H₆HgSi₂ in P2₁/c / r2SCAN+D4 / theoretical band gap: 2.9 eV
CoCr₂O₇ in Cmcm / r2SCAN+U / theoretical band gap: 1.5 eV
Li3Co5O10 in C2/m / r2SCAN+U / theoretical band gap: 1.6 eV
AgAuI₆Pb₂ in Pm / r2SCAN+rVV10 / theoretical band gap: 1.9 eV
La₃NiO₈SrZn in Cm / r2SCAN+U / theoretical band gap: 1.2 eV
Bi₂La₂O₁₂Ti₃ in Imm2 / DFT (r2SCAN) / theoretical band gap: 2.5 eV
As₂Cu₃GeMn₃ in P6̄2m / DFT (PBE) / theoretical band gap: 0.0 eV
Ag₂F₃Na in R3̄m / hybrid DFT (HSE06) / theoretical band gap: 1.9 eV
LiAsF₆ (lithium hexafluoroarsenate) in R3̄ / hybrid DFT (HSE06) / theoretical band gap: 8.4 eV
CrCsF₄ in P1̄ / r2SCAN+U / theoretical band gap: 3.6 eV
NaCl-type strontium telluride / DD-RSH-CAM with spin-orbit coupling / theoretical band gap: 2.7 eV [experiment: smallest direct gap = 3.6 eV (optical spectroscopy)]
IRhTe in P3m1 / r2SCAN+rVV10 / theoretical band gap: 0.5 eV
Li2Fe3SbO8 in Cm / hybrid DFT (HSE06) / theoretical band gap: 2.5 eV
Al₃Ge₂MnY₃ in P6̄2m / DFT (PBE) / theoretical band gap: 0.0 eV
I₆Ni₂Pd in P3̄1m / r2SCAN+rVV10 / theoretical band gap: 0.7 eV
LiH₂PO₄ (lithium dihydrogen phosphate) in P1 / r2SCAN+D4 / theoretical band gap: 6.3 eV
AlAs₂LiSr in I4̄m2 / hybrid DFT (HSE06) / theoretical band gap: 1.1 eV
AlBaCu₄Ge₃ in Cmcm / DFT (r2SCAN) / theoretical band gap: 0.0 eV
Ni₂PtZn₅ in I4/mmm / DFT (r2SCAN) / theoretical band gap: 0.0 eV
In₄Rb in I4/mmm / DFT (r2SCAN) / theoretical band gap: 0.0 eV
Ir₂Si₂U in I4/mmm / DFT (r2SCAN) / theoretical band gap: 0.0 eV [experiment: Ir2Si2U (CaBe2Ge2 type, P4/nmm): band gap = 0 eV (a metal, no gap)]
Cs3Mn2O5 in I213 / r2SCAN+U / theoretical band gap: 0.0 eV
pyrochlore lutetium stannate / r2SCANh / theoretical band gap: 4.4 eV
SbOF (antimony(III) oxyfluoride) in P2₁2₁2₁ / hybrid DFT (HSE06) / theoretical band gap: 4.9 eV
AsRb in P2₁2₁2₁, start: r²SCAN / GW (G0W0 from r2SCAN) / theoretical band gap: 1.7 eV
Ga₄S₅Se in P1 / DD-RSH-CAM with spin-orbit coupling / theoretical band gap: 3.4 eV
C₂Na₂Pd in P3̄m1 / HSEsol / theoretical band gap: 1.5 eV [experiment: smallest direct gap = 2.09 eV (powder, diffuse reflectance)]
HfInO₆Ta in P312 / hybrid DFT (HSE06) / theoretical band gap: 4.9 eV
MgSe (magnesium selenide) in P4₂/mnm / HSEsol / theoretical band gap: 3.5 eV [experiment: MgSe (zinc blende, F-43m): band gap = 4.05 eV (300 K)]
BaCaPb in Pnma / hybrid DFT (HSE06) / theoretical band gap: 0.6 eV
Cs₂H₅Ru in C2/m / DFT (r2SCAN) / theoretical band gap: 1.6 eV
VReO6 in P1 / hybrid DFT (HSE06) / theoretical band gap: 2.1 eV